Computed values

Calculations on Bi4O4ICl3 (space group No. 99) with DFT-HSE06 yield a computed band gap of 2.41 eV. Measurements on Bi4O4ICl3 (alloy, P4/nmm) find a band gap of 2.24 eV (optical absorption edge).

With DFT-HSE06, we obtain for La2YAs3 (space group I4/mmm) a computed band gap of 0.00 eV.

Calculations on VTe4I (space group No. 2) with r2SCAN+rVV10 yield a computed band gap of 0.46 eV.

Calculations on GdTeI (space group No. 59) with r2SCAN+rVV10 yield a computed band gap of 1.74 eV.

With DFT-HSE06, we obtain for Rb2KScBr6 (space group No. 14) a computed band gap of 4.85 eV.

Calculations on K2Si4O9 (space group No. 2) with DFT-HSE06 yield a computed band gap of 6.27 eV.

Calculations on C7H8Cl3N4ORe (space group No. 2) with DFT-HSE06 yield a computed band gap of 2.54 eV.

Calculations on Y2Co12Si7 (space group No. 174) with DFT-r2SCAN yield a computed band gap of 0.00 eV.